Simulation summary

* AlNTi2 MAX phase: DFT (r2SCAN) K0 168 GPa [expt.: bulk modulus 169 GPa (powder, synchrotron X-ray diffraction in a diamond anvil cell to about 50 GPa)]
* lead monoxide [P4/nmm]: DFT (r2SCAN) K0 24 GPa [expt.: bulk modulus 23.1 GPa (powder, high-pressure X-ray diffraction)]
* InBi [P4/nmm]: DFT (r2SCAN) K0 30 GPa
* O9Te4 [R-3]: DFT (r2SCAN) K0 41 GPa